When CsNb4Br11 (cesium niobium bromide) (Pmma) is calculated with r²SCAN+rVV10, the total magnetic moment per atom is 0.0 Bohr magnetons per atom.

When LaAuS (lanthanum gold sulfide) (Pnma) is calculated with PBE, the ρ_calc is 7.41 g/cm3 and the cohesive energy is 4.86 eV per atom.

We ran r2SCAN on ScPdZn (Cmcm) and found that its E_f is -0.7 eV per atom.

When barium sulfite (BaSO3) (P21/m) is calculated with r²SCAN+rVV10, the ρ_calc is 4.51 g/cm3, the ΔE vs. competing phases is 86 meV atom⁻¹ and the cohesive energy is 5.19 eV per atom. Experimentally, it has a density of 4.44 g/cm³ (monoclinic, 298 K).

We ran r2SCAN on SrCuIO6 (R3) (remark: the magnetic order is undecided) and found that its total magnetic moment per atom is 0.0 Bohr magnetons per atom.

We ran r²SCAN+D3 on titanium nitride fluoride (TiNF) (Pmmn) and found that its total magnetic moment per atom is 0.0 Bohr magnetons per atom.

We ran r²SCAN+rVV10 on BaSiN2 (Cmce) and found that its shear modulus μ is 42 GPa and its Young's modulus (Y) is 111 GPa.

We ran r2SCAN on Rb3PdH3 (rubidium palladium hydride) (P4/mbm) and found that its E_f is -0.3 eV per atom.

We ran r²SCAN+rVV10 on Ra2Bi4O7I2 (P1) and found that its ρ_calc is 7.85 g/cm3 and its cohesive energy is 4.13 eV per atom.

We ran HSE06 on cristobalite-type boron phosphate (I-4) and found that its calculated electronic band gap is 9.6 eV.

We ran rev-vdW-DF2 on lutetium oxybromide (LuOBr) (Pmmn) and found that its volume per atom is 23 Å^3/atom. In the lab, LuOBr (P4/nmm) shows a volume of 19.73 Å³/atom (293 K, diffraction).

We ran r2SCAN on Co3Ga intermetallic (Pm-3m) and found that its volume per atom is 12 Å^3/atom.

We ran r²SCAN+U+rVV10 on MnZrI6 (manganese zirconium iodide) (P-31c) and found that its volume per atom is 38 Å^3/atom.

We ran r²SCAN+rVV10 on RbMn2AlO6 (rubidium manganese aluminum oxide) (C2/m) and found that its shear modulus μ is 41 GPa and its Young's modulus (Y) is 105 GPa.

We ran r2SCAN on Y3Ni2 intermetallic (C2/m) and found that its bulk modulus B0 is 61 GPa.

We ran r2SCAN on NaScIn2F6 (sodium scandium indium fluoride) (Fm-3m) and found that its calculated electronic band gap is 3.6 eV.

We ran r²SCAN fit to orders on SrVHO2 (P4/mmm) (transition: Néel) and found that its Weiss temperature θ from a fit to spin-configuration energies is -551 K, its spin-wave bandwidth (total-energy mapping method) is 179 meV and its spin-wave velocity vsw from exchange constants fitted to different magnetic orders is 67.5 km/s.

When Ca3Mg2N2F4 (Immm) (no spin) is calculated with r2SCAN, the E_f is -2.7 eV per atom.

When KSr2NbS5 (I4/mcm) is calculated with r2SCAN, the volume per atom is 26 Å^3/atom.

We ran PBEsol on melilite-type Ba2CoSi2O7 (remark: the magnetic order is undecided) and found that its total magnetic moment per atom is 0.0 Bohr magnetons per atom.

We ran r2SCAN on LaRuRhAs2 (I-4m2) and found that its ρ_calc is 8.47 g/cm3, its ΔE vs. competing phases is 24 meV atom⁻¹, its cohesive energy is 5.22 eV per atom and its density of states at the Fermi level is 0.42 per eV per atom.

We ran r²SCAN+rVV10 on IrAsTe (P213) and found that its largest principal effective mass of holes is 0.36 m0, its DOS effective mass md* for holes is 1.99 m0, its splitting between the top two valence bands at the VBM is 0.54 eV and its closest approach in energy of the top valence band to the next lower band around the VBM is 0.25 eV.

We ran r²SCAN+U on CoMnF4 (cobalt manganese fluoride) (Cm) and found that its total magnetic moment per atom is 0.0 Bohr magnetons per atom.

When La2InCrO6 (lanthanum indium chromium oxide) (P21/c) is calculated with PBE, the largest local moment is 2.36 μB, the spontaneous magnetization is 0.26 T and the magnetic energy difference ΔE = E_other − EFM (lowest-energy other order) is 1 meV per magnetic atom.